First-principles data

Formula	Symmetry	Theory	Average volume per atom [Å3/atom]	observed
Ti2SnO6	#136	r2SCAN meta-GGA	11.0	-
Lu2BiSc(BO3)4	#1	r2SCAN meta-GGA	11.7	-
IrN6F	#62	r2SCAN+rVV10	16.3	-
CaMgIrCu3	#160	r2SCAN meta-GGA	15.6	-
Gd8CuGa7O24	P21/c	r2SCAN meta-GGA	11.2	-
InTi3S6	C2/m	r2SCAN+rVV10	20.6	-
Sn(PO4)(OH)·H2O	#14	r2SCAN meta-GGA	10.8	-
Mn3Pd6Sn	#12	r2SCAN meta-GGA	15.3	-
ZnTaO3	#2	r2SCAN meta-GGA	13.7	-
SrLaPSe	P4/mmm	HSE06 hybrid DFT	28.9	-
delafossite CuRhO2	-	r2SCAN+U	11.7	volume 11.71 Å³/atom (diffraction)
Nb3Re2N6	#187	r2SCAN meta-GGA	10.3	-
ordered LaGa0.5Al0.5O3	#148	r2SCAN meta-GGA	11.3	-
TiMnSi	#189	r2SCAN meta-GGA	14.3	-
ordered Cs0.75Na0.25MgTeCl	#215	r2SCAN+rVV10	36.0	-
CsSbSe2	#15	r2SCAN meta-GGA	41.6	CsSbSe2 (P21/c): volume 35.65 Å³/atom (diffraction)